| Crystal | Space group | System | Method | Remark | Calculated band gap [eV] | experiment |
|---|---|---|---|---|---|---|
| dinickel boride | No. 12 | - | HSE06 | - | 0.00 | Ni2B (I4/mcm): band gap 0 eV (metallic, no gap) |
| Sc6O | P-31m | -1.5% uniaxial strain along [0001] | r²SCAN-L | - | 0.00 | - |
| lithium peroxide | No. 187 | +1.5% shear strain between [0001] and [11-20] | HSE06 | - | 4.11 | unstrained LiO (P63/mmc): optical gap 3.0 eV (powder, 295 K, UV/Vis diffuse reflectance) |
| SRO | No. 140 | - | TASK | - | 0.00 | SrRuO3 (phase not stated): band gap 0 eV (metallic, no gap) |
| AlW2C | No. 194 | -0.75% biaxial strain in the (10-10) plane | HSE06 | - | 0.00 | - |
| MoNb4 | No. 87 | +1% biaxial strain in the (001) plane, other dimensions held | HSEsol | - | 0.00 | - |
| AlIn2P2N | No. 156 | - | B1WC | doubtful: the run may have ended in a false, metastable or unconverged electronic or spin state | 0.26 | - |
| AlGaO3 | No. 8 | - | ωB97X | - | 9.76 | AlGaO3 (alloy, R-3c): band gap 6.45 eV (film, XPS energy-loss onset) |
| BeTe | F-43m | -2.25% uniaxial strain along [110] | HSE06 | - | 2.45 | unstrained BeTe (F-43m): band gap 2.8 eV |
| Ag2CoSnS4 | I-42m | - | HSE06 | not the ground state | 1.44 | - |
| SnMn3N antiperovskite | - | - | MS0 | - | 0.00 | - |
| Nb2CuSb3 | No. 115 | - | r2SCAN | - | 0.00 | - |
| Ba4PbO5 | I4 | +3% biaxial strain in the (001) plane, other dimensions held | HSE06 | - | 3.60 | - |
| Hg4MgSe2Te3 | No. 160 | - | HSE06 | - | 0.00 | - |
| BiLi2Rb2Cs2Sb | No. 6 | - | HSE06 | - | 1.22 | - |
| LuBaO6Br | No. 149 | on the lattice of BaLuO6I | B3LYP | - | 2.95 | - |